Computed values

When unstrained Ni0.5Pt0.5 (alloy, Fm-3m) is measured, the ordered moment is 0.28 μB (for Ni, magnetic diffuse neutron scattering). When CuAu-type NiPt ((100)-plane biaxial strain: +1.2%) is calculated with r2SCAN+SOC, the mean density of states in a window of roughly ±0.2 eV centred on EF is 1.040 states/eV per atom, the maximum local spin moment is 0.880 μ_B and the maximum absolute m_orb over all atomic sites is 0.066 μ_B. We ran hybrid DFT (HSE06) on HgTi2Zr2 in Cmmm and found that its mean density of states in a window of roughly ±0.2 eV centred on EF is 0.772 states/eV per atom. We ran hybrid DFT (HSE06) on Se4Sn2Te2W in P3m1 and found that its mean density of states in a window of roughly ±0.2 eV centred on EF is 0.092 states/eV per atom. When Ag2Si2Sr in I4/mmm ((001)-plane biaxial strain: +2%) is calculated with DFT-LDA, the mean density of states in a window of roughly ±0.2 eV centred on EF is 0.323 states/eV per atom. When AuCeOS in Cmme (+5.4% [010]/[001] shear strain) is calculated with DFT (r2SCAN), the mean density of states in a window of roughly ±0.2 eV centred on EF is 1.828 states/eV per atom, the spin polarization P close to the Fermi level is 85.43 % and the maximum local spin moment is 0.718 μ_B. When BiN2U2 in I4/mmm ((001)-plane biaxial strain: +0.8%) is calculated with DFT-LDA, the mean density of states in a window of roughly ±0.2 eV centred on EF is 1.858 states/eV per atom, the spin polarization P close to the Fermi level is 96.84 % and the maximum local spin moment is 1.183 μ_B. We ran DFT (r2SCAN) on Zn3CuS4 in P-43m (+2% uniaxial strain along [111]) and found that its mean density of states in a window of roughly ±0.2 eV centred on EF is 0.622 states/eV per atom, its strain-induced change in total energy is 2.297 meV atom⁻¹ and its σ_uniaxial (tensile > 0) is 1.968 GPa. When CuNbS3 in P21/m is calculated with r2SCAN+rVV10, the mean density of states in a window of roughly ±0.2 eV centred on EF is 0.136 states/eV per atom. We ran rMS-RPBEl on CuIn5Ni2 in Imm2 and found that its mean density of states in a window of roughly ±0.2 eV centred on EF is 0.472 states/eV per atom. We ran optB88-vdW on CeIrAl4Ga2 in P4/mmm (+2.25% shear strain between [110] and [001]) and found that its mean density of states in a window of roughly ±0.2 eV centred on EF is 0.998 states/eV per atom. We ran rSCAN on CuN2Zr in P3m1 and found that its mean density of states in a window of roughly ±0.2 eV centred on EF is 0.916 states/eV per atom and its average Fermi velocity is 2.461 10⁵ m/s. We ran TPSS on MoPt4 in I4/m and found that its mean density of states in a window of roughly ±0.2 eV centred on EF is 0.915 states/eV per atom. When GeHfRu in P-62m is calculated with DFT (r2SCAN), the mean density of states in a window of roughly ±0.2 eV centred on EF is 0.374 states/eV per atom. We ran v2-sregTM on CuNi4Sn in C2/m and found that its mean density of states in a window of roughly ±0.2 eV centred on EF is 0.813 states/eV per atom. We ran DFT-LDA on CHfSiSn in Pmm2 (remark: doubtful) and found that its mean density of states in a window of roughly ±0.2 eV centred on EF is 0.614 states/eV per atom. We ran r2SCAN+rVV10 on AlLiNi2 in P4/mmm (fixed MgNi2Al cell) and found that its mean density of states in a window of roughly ±0.2 eV centred on EF is 0.450 states/eV per atom and its average Fermi velocity is 4.933 10⁵ m/s. We ran WC on Ba3Ga4Ge2 in C2/m ((001)-plane biaxial strain: +1.5%) and found that its mean density of states in a window of roughly ±0.2 eV centred on EF is 0.421 states/eV per atom. We ran DFT-LDA on FTbTe in P4/nmm and found that its mean density of states in a window of roughly ±0.2 eV centred on EF is 4.112 states/eV per atom, its spin polarization P close to the Fermi level is -97.44 % and its maximum local spin moment is 5.782 μ_B. We ran DFT (r2SCAN) on Ga3Ir2RuSc3 in P-62m (remark: doubtful) and found that its mean density of states in a window of roughly ±0.2 eV centred on EF is 0.740 states/eV per atom. When AlNiTcTi in F-43m (fixed TiTcPtAl cell) is calculated with WC, the mean density of states in a window of roughly ±0.2 eV centred on EF is 0.212 states/eV per atom, the average Fermi velocity is 2.585 10⁵ m/s and the maximum local spin moment is 0.000 μ_B. When V4Pt in Fmmm (at 12 GPa) is calculated with r2SCAN+rVV10, the mean density of states in a window of roughly ±0.2 eV centred on EF is 1.028 states/eV per atom. We ran DFT (PBEsol) on Cl6Hf2Na in P-31m and found that its mean density of states in a window of roughly ±0.2 eV centred on EF is 0.807 states/eV per atom. When Mo2W5 in R-3m (fixed Ta2W5 cell) is calculated with r2SCAN+D3(BJ)-ATM+SOC, the mean density of states in a window of roughly ±0.2 eV centred on EF is 0.423 states/eV per atom. When CoNiSi2Zr2 in R-3m is calculated with DFT (PBEsol), the mean density of states in a window of roughly ±0.2 eV centred on EF is 0.769 states/eV per atom, the Hill shear modulus is 43.46 GPa, the VRH Young's modulus is 118.6 GPa, the elastic tensor component C11 is 201.0 GPa, the elastic tensor component C12 is 125.8 GPa and the elastic tensor component C13 is 122.4 GPa. Measurements on Fe2O3 (R-3c) find an ordered moment of 4.9 μB (hematite, for Fe, bulk). When α-ferric oxide in R-3c is calculated with vdW-DF-cx, the mean density of states in a window of roughly ±0.2 eV centred on EF is 1.268 states/eV per atom, the spin polarization P close to the Fermi level is -18.81 % and the maximum local spin moment is 3.287 μ_B. We ran DFT (PBEsol) on Al4CuNiRu2 in P4mm and found that its mean density of states in a window of roughly ±0.2 eV centred on EF is 0.534 states/eV per atom, its Hill shear modulus is 70.97 GPa, its VRH Young's modulus is 188.0 GPa, its elastic tensor component C11 is 253.2 GPa, its elastic tensor component C12 is 117.2 GPa and its elastic tensor component C13 is 165.2 GPa. When Ir3Pd2 in I4/mmm is calculated with MS-B86bl, the mean density of states in a window of roughly ±0.2 eV centred on EF is 1.344 states/eV per atom. When IrRh6Zn in P4/mmm is calculated with hybrid DFT (HSE06) (remark: doubtful: the average over energy may be far from the value at the Fermi level itself, and can even change the other way), the mean density of states in a window of roughly ±0.2 eV centred on EF is 0.574 states/eV per atom. When Nb3C4 in Immm is calculated with DFT (r2SCAN), the mean density of states in a window of roughly ±0.2 eV centred on EF is 0.449 states/eV per atom. We ran WC on Co2Sb2Zr in P-3m1 and found that its mean density of states in a window of roughly ±0.2 eV centred on EF is 0.803 states/eV per atom. We ran MS0 on Ir3Ni3W2 in P-6m2 and found that its mean density of states in a window of roughly ±0.2 eV centred on EF is 0.739 states/eV per atom. We ran DFT (PBEsol) on GeS2Sc4Si in Cmmm and found that its mean density of states in a window of roughly ±0.2 eV centred on EF is 0.239 states/eV per atom.